Calculated properties

Gd3AlO6 (#36) | HSE | calculated bandgap 5.8 eV
Pb7SnTe8 (#225) | r2SCAN+rVV10 | elongation of the Wulff shape 1 | ECS flatness 1 | proportion of the equilibrium particle surface occupied by the dominant facet type 49 % | weighted surface energy of the Wulff shape 0.384 J/m^2 | formation energy at a particle size of 5 nm -0.356 eV atom⁻¹ | Wulff shape sphericity Ψ 0.93
Zn3In2Se6 (#146) | r2SCAN+rVV10 | ρ_calc 5.38 g/cm3 | energy relative to competing phases 18 meV atom⁻¹ | atomisation energy per atom 3.15 eV atom⁻¹
baddeleyite-type NbON (P21/c) | r²SCAN | electron effective mass in the lightest direction 1.07 mₑ | electron effective mass in the heaviest direction 1.67 mₑ | energy separation to the next conduction band at the CBM 0.56 eV | smallest vertical gap to the next band up among states near the conduction band edge 0.32 eV | splitting between the spin-up and spin-down conduction band minima 0.00 eV | hole effective mass in the lightest direction 0.86 mₑ
2H-TaSe2 (P63/mmc) | r2SCAN+rVV10 | maximum on-site magnetic moment 0.40 μ_B | saturation magnetisation μ_0M_s 0.00 T | E(lowest non-FM order) − E(FM) -23 meV per magnetic atom
Ra4ZrO6(11-20) (#167) | r²SCAN | ionisation energy 3.3 eV
TiNi2B4 (Immm), (112) surface | r²SCAN (remark: on (112), with the saddle 0.10 eV below the gas) | Ea(H2O(g) dissociative adsorption, r2SCAN) 0.00 eV
delafossite silver indium oxide | r²SCAN | calculated bandgap 0.7 eV [experiment: optical gap 2.1 eV (from a Tauc plot, at an unstated temperature, by diffuse reflectance, on a powder)]